Calculated properties

We ran r2SCAN on Zr2VC3 in Immm and found that its atomic volume is 11.7 A^3/atom. We ran rVV10 on Sr2CaAlN3 in P4/mmm (remark: doubtful: it includes the strain energy of another functional's geometry) and found that its formation enthalpy is -0.82 eV/atom. When rhombohedral LaPt₄Al₃ in R-3m, rhombohedral ((11-20)-plane biaxial strain: +2.25%) is calculated with PBEsol, the near-Fermi-level density of states (DOS, window half-width ≈ 0.2 eV) is 0.282 states/eV per atom, the E_strained − E_unstrained is 10.96 meV atom⁻¹ and the mean in-plane stress (negative in compression) is 4.340 GPa. When monoclinic GaAlNSb in Cc, monoclinic is calculated with r2SCAN, the atomic volume is 18.0 A^3/atom. We ran DD-PBE0 on monoclinic YScIn₂N₄ in C2/m, monoclinic (under biaxial strain of +2.4% in the (001) plane, other dimensions fixed) and found that its calculated minimum direct band gap is 2.553 eV. When monoclinic Ba₄Mg₃ZnAl₂ in Cm, monoclinic is calculated with r2SCAN+SOC, the atomic volume is 33.9 A^3/atom. When SrNa6F8 in R-3 is calculated with PBEsol, the static relative permittivity is 6.2. We ran MS2 on tetragonal Sr₂AgAl in P4/mmm, tetragonal and found that its average electron speed at the Fermi level is 4.068 10⁵ m/s. We ran r2SCAN on CdMg2Cu2 in I4/mmm and found that its formation enthalpy is 0.20 eV/atom. We ran r2SCAN on trigonal Fe₂Co₃Sn in P-3m1, trigonal and found that its near-Fermi-level density of states (DOS, window half-width ≈ 0.2 eV) is 0.184 states/eV per atom, its spin polarization near E_F is 60.72 % and its largest local magnetic moment (spin contribution) is 3.189 μB. We ran WC on monoclinic Mg₂HfTiN₄ in P2/m, monoclinic and found that its hole effective mass (harmonic mean over directions) is 0.422 m_e. We ran HSE06 on InGa5As6 in P31m (+1.5% uniaxial strain along [11-20]) and found that its lowest q = 0 optical phonon frequency ν_opt (minus sign if imaginary) is 57.11 cm^-1. When hexagonal Mo₂Pt₃Ni in P-6m2, hexagonal is calculated with PBEsol, the lowest q = 0 optical phonon frequency ν_opt (minus sign if imaginary) is 56.13 cm^-1. We ran MACE-MPA-0 (machine-learned potential) on tetragonal TiNb₂Al in P4₂/mmc, tetragonal and found that its stiffness matrix element C44 is 59.49 GPa, its Hill-averaged Poisson ratio is 0.297, its polycrystalline longitudinal sound velocity is 5.982 km s⁻¹, its v_t (polycrystal) is 3.213 km s⁻¹ and its θ_D from elastic constants is 412.3 K. When CuPt-ordered InAlP2 in R3m (at 2 GPa) is calculated with PBEsol, the calculated minimum direct band gap is 1.669 eV. Measurements on In0.5Al0.5P (zincblende random alloy, F-43m) find a smallest direct gap of 2.6 eV (film, low-temperature optical absorption). We ran PET-OMAD-S (machine-learned potential) on rhombohedral CuSiPS in R3m, rhombohedral and found that its lowest q = 0 optical phonon frequency ν_opt (minus sign if imaginary) is 85.17 cm^-1, its average lattice thermal conductivity at 300 K is 17.19 W m⁻¹ K⁻¹, its κ_ph(300 K) perpendicular to the c axis is 18.55 W m⁻¹ K⁻¹, its c-axis phonon thermal conductivity κ_ph at T = 300 K is 14.46 W m⁻¹ K⁻¹ and its isotopically pure lattice thermal conductivity κ_pure at 300 K, averaged over x, y and z is 17.39 W m⁻¹ K⁻¹. We ran SevenNet-l3i5 (machine-learned potential) on Ti5NbN6 in P-3m1 and found that its atomic volume is 9.8 A^3/atom. We ran OFR2 on rhombohedral LuAuTe₂ in R-3m, rhombohedral and found that its conduction-band effective mass is 0.23 m_e. When monoclinic KRbAl₂S₄ in Pm, monoclinic is calculated with r2SCAN+D3(BJ) (remark: doubtful: it relaxed to a cell whose proportions differ from the given one's by over 8%), the lowest q = 0 optical phonon frequency ν_opt (minus sign if imaginary) is 55.30 cm^-1, the ⟨ε_∞⟩ is 3.189 and the long-wavelength refractive index n_∞ averaged over polarisation directions is 1.786. When tetragonal Sc₃Ti₃Ru₂Al₄ in I4/mmm, tetragonal is calculated with optB86b-vdW, the near-Fermi-level density of states (DOS, window half-width ≈ 0.4 eV) is 0.823 states/eV per atom. We ran r2SCAN+rVV10 on orthorhombic HfTi₂Rh₂NiAl₃ in Amm2, orthorhombic and found that its atomic volume is 15.1 A^3/atom. We ran PBEsol on monoclinic mercury(II) molybdate (HgMoO₄) in C2/c, monoclinic ((100)-plane biaxial strain: +2.4%) (remark: without LO-TO splitting) and found that its highest optical phonon frequency at Γ is 918 cm^-1. When Sc4AsN3 in Pm-3m is calculated with PBEsol, the atomic volume is 13.5 A^3/atom. When orthorhombic WAlO₄ in Cmmm, orthorhombic ([001] axis strained by -4.5%, remaining dimensions unchanged) is calculated with r2SCAN (remark: without LO-TO splitting), the highest optical phonon frequency at Γ is 933 cm^-1.